Simulation summary

crystal, space group, case, functional, calculated band gap [eV], experiment
AlB2P3, P3m1, -1.5% uniaxial strain along [0001], HSEsol, 0.90, -
IrAsSe, P213, -, HSE06, 2.18, -
tetragonal MoAgNi2, "I-4m2, no. 119", on the lattice of MoRuNi2, r2SCAN+rVV10, 0.00, -
Mg3N2, P63/mmc, -, HSE12, 2.96, "Mg3N2 (anti-bixbyite, Ia-3): band gap 2.8 eV"
tetragonal Cu2GaBTe4, "I-4, no. 82", "+1% uniaxial strain along [100], other dimensions held", PBEsol, 0.74, -
SrCaMg4Si2Sn2, Amm2, -, HSE12, 0.00, -
rhombohedral strontium hexafluoroplumbate, "R-3, no. 148", +6.75% shear strain between [1-100] and [11-20], DD-r2SCANH+SOC, 9.88, -
Bi2O2S, Fmmm, -, HSE06, 1.56, -
In2Al3N5, R3m, -, r2SCAN, 1.38, -
tetragonal YHfRu2, "P4/mmm, no. 123", -, LDA, 0.00, -
monoclinic Ba2ZnO2Cl2, "C2/m, no. 12", -, HSE06, 5.45, -
tetragonal YZr2Au, "P4mm, no. 99", on the lattice of YZr2Ni, MS-PBEl, 0.00, -
3R-copper aluminum oxide, -, "-3% biaxial strain in the (11-20) plane, other dimensions held", LDA, 2.34, -
fluorite-type strontium chloride, "Fm-3m, no. 225", -2.4% biaxial strain in the (111) plane, HSE03, 6.42, unstrained SrCl2 (Fm-3m): band gap 7.5 eV (Cl K and L2)
hexagonal YTeH, "P6_3/mmc, no. 194", -, HSE06, 2.37, -
cubic Ta3Sb, "Pm-3m, no. 221", -, HSE06, 0.00, "Ta3Sb (Pm-3n): band gap 0 eV (a metal, no gap)"